First-principles data

Q: What does DFT (PBE) give for Zn substituting for Al in IrAl2 (P4/mmm) (1 in 16)?
A: The near-Fermi-level density of states (DOS, window half-width ≈ 0.4 eV) is 0.309 states/eV per atom.

Task: estimate the optB86b-vdW result for the (100) facet of Pt2Si (I4/mmm, tetragonal) (film thickness 9.9 Å).
Answer: γ_surf 1.88 J m-2

Q: What does HSE06@PBE give for the (11-20) surface of AlInN2 (R3m) (6.6 Å film)?
A: The calculated smallest direct gap is 2.204 eV.
Experiment gives Al0.5In0.5N (alloy, wurtzite, P63mc) an optical gap of 2.56 eV (film, sputtered on sapphire, degenerate n-type 10^20-10^21 cm-3, Burstein-Moss shifted).

Task: estimate the DFT (PBEsol) result for the (11-20) facet of FeMo2 (P-3m1, trigonal) (film thickness 4.3 Å).
Answer: workfunction 4.69 eV

Task: estimate the DFT (PBEsol) result for the (0001) facet of beta-Ge3N4 (P63/m, hexagonal) (film thickness 7.7 Å).
Answer: E_vac − E_CBM 5.14 eV

Task: estimate the DFT (PBEsol) result for the (11-20) facet of CdZnS2 (P3m1, trigonal) (film thickness 3.9 Å).
Answer: γ_surf 0.34 J m-2

Q: What does revPBE+D3(BJ) give for the (11-20) facet of InBAs2 (R3m, rhombohedral) (film thickness 5.7 Å)?
A: The valence band maximum below the vacuum level is 4.00 eV.

Task: estimate the revPBE result for BaPbLaPO6 (F-43m, cubic).
Answer: formation energy from the elements -2.09 eV atom⁻¹

Task: estimate the r2SCAN meta-GGA result for ReFe3 (P63/mmc).
Answer: near-Fermi-level density of states (DOS, window half-width ≈ 0.2 eV) 0.867 states/eV per atom

Q: What does DFT (PBEsol) give for the (010) facet of Mg4Se3Te (Cm, monoclinic) (film thickness 8.6 Å)?
A: The average nearest-neighbor distance is 2.548 angstrom, the extent of the slab's atomic coordinates along the surface normal is 7.422 angstrom and the minimum nearest-neighbour distance is 2.488 angstrom.

Task: estimate the HSE06@PBE result for In substituting for Mo in a sheet of WMoS4 (under +1% of biaxial strain in its plane, 16.7% In).
Answer: calculated energy gap between occupied and unoccupied states 0.875 eV and maximum spin magnetic moment on a single atom 0.375 μB

Q: What does DFT (PBEsol) give for the (10-10) surface of WMo2 (P-3m1) (7.7 Å film)?
A: The γ_surf is 3.45 J m-2.

Q: What does DFT-LDA give for a free-standing 2D crystal of 3R-MoTe2 (3 layers thick)?
A: The calculated VBM–CBM gap is 0.88 eV.
Measurements on MoTe2 (phase not stated) find an optical gap of 1.1 eV (monolayer, approximate optical transition energy).

Q: What does DFT (PBEsol) give for Mn3Ge (P63/mmc)?
A: The near-Fermi-level density of states (DOS, window half-width ≈ 0.4 eV) is 1.237 states/eV per atom, the spin polarisation of the electronic states near the Fermi level is 39.03 % and the maximum spin magnetic moment on a single atom is 1.441 μB.
As measured, it has an ordered moment of 2.4 μB (D0_19, for Mn, 77 K, composition Mn3.4Ge).

Task: estimate the DFT (PBE) result for the (11-20) facet of BaPtSb (P-6m2, hexagonal) (film thickness 6.9 Å).
Answer: workfunction 3.37 eV

Q: What does DFT (PBEsol) give for A15 Nb3Ir?
A: The V/N is 16.7 Å3/atom.
In experiments on it, the volume is 16.89 Å³/atom (diffraction).

Q: What does DFT (PBEsol) give for the (110) facet of zincblende GaN (film thickness 8.0 Å) (remark: doubtful: it includes the strain energy of another functional's geometry)?
A: The γ_surf is 1.97 J m-2.

Q: What does DFT (PBE) give for a neutral Ni-on-Co antisite (site 2 of 2) in Co3NiSi8 (Cmmm) (24-atom cell, from the pure elements) (remark: doubtful: it includes the strain energy of another functional's geometry)?
A: The energy of formation is 0.20 eV.

Q: What does DFT (PBEsol) give for the (001) facet of Ni3Ga4 (C2/m, monoclinic) (film thickness 13.7 Å)?
A: The γ_surf is 1.34 J m-2.

Task: estimate the HSE06+D3(BJ) result for a (10-11)-cut slab of Te (t ≈ 10 Å, outermost Te atoms replaced with S).
Answer: valence band maximum below the vacuum level 5.83 eV

Task: estimate the r2SCAN meta-GGA result for a sheet of Al2SeS.
Answer: mean 2D Young's modulus 81.87 N/m

Task: estimate the DFT (PBE) result for the (11-20) facet of In5PAs4 (R3m, rhombohedral) (film thickness 6.4 Å) (remark: doubtful: it includes the strain energy of another functional's geometry).
Answer: γ_surf 0.49 J m-2

Task: estimate the DFT (PBE) result for a neutral P monovacancy (V_{P}) (site 4 of 5) in InGa4P5 (Cm, monoclinic) (calculated in a cell of 30 atoms) (remark: doubtful).
Answer: total magnetic moment per cell 0.144 μB and maximum spin magnetic moment on a single atom 0.016 μB

Q: What does DFT (PBEsol) give for the (11-20) facet of TaVC (P3m1, trigonal) (film thickness 7.5 Å)?
A: The average nearest-neighbor distance is 2.017 angstrom, the extent of the slab's atomic coordinates along the surface normal is 5.898 angstrom and the minimum nearest-neighbour distance is 1.939 angstrom.

Q: What does DFT (PBEsol) give for the (0001) facet of beta-Sn3N4 (P63/m, hexagonal) (film thickness 5.2 Å)?
A: The average nearest-neighbor distance is 2.011 angstrom, the extent of the slab's atomic coordinates along the surface normal is 4.799 angstrom and the minimum nearest-neighbour distance is 1.939 angstrom.

Task: estimate the DFT (PBE) result for Ga4PAs3 (R3m, rhombohedral).
Answer: V/N 23.0 Å3/atom

Q: What does HSEsol give for a neutral Br monovacancy (V_{Br}) in K4Br3Cl (Im-3m, cubic) (calculated in a cell of 32 atoms)?
A: The calculated largest energy gap near the Fermi level is 4.188 eV, the calculated energy gap between occupied and unoccupied states is 0.594 eV, the total magnetic moment per cell is 1 μB and the maximum spin magnetic moment on a single atom is 0.015 μB.

Task: estimate the DFT (PBEsol) result for neutral Hf on the Ti site (Hf_{Ti}) in Hf2Zr2TiN5 (R3m, rhombohedral) (calculated in a cell of 40 atoms).
Answer: near-Fermi-level density of states (DOS, window half-width ≈ 0.4 eV) 0.318 states/eV per atom

Task: estimate the DFT (PBE) result for a neutral Zn vacancy (site 2 of 5) in MgZn5O6 (Cm) (36-atom cell) (remark: doubtful: the moment doesn't fit the electron count, so bands are partly filled on this k-mesh).
Answer: total magnetic moment per cell 1.859 μB and maximum spin magnetic moment on a single atom 0.232 μB

Q: What does DFT (PBEsol) give for neutral Ga on the P site (Ga_{P}) (site 3 of 4) in Ga2Al3P4As (Cm, monoclinic) (calculated in a cell of 30 atoms)?
A: The mean radial shift ⟨Δr⟩ of the defect's first neighbours (negative if inward) is 0.087 angstrom and the maximum host-atom displacement is 0.118 angstrom.

Q: What does r2SCAN meta-GGA give for the (110) facet of Ta (Im-3m, cubic) (film thickness 9.4 Å)?
A: The near-Fermi-level density of states (DOS, window half-width ≈ 0.2 eV) is 1.237 states/eV per atom.

Task: estimate the DFT (PBE) result for MgZn3O4 (Pm-3m).
Answer: incompressibility 163 GPa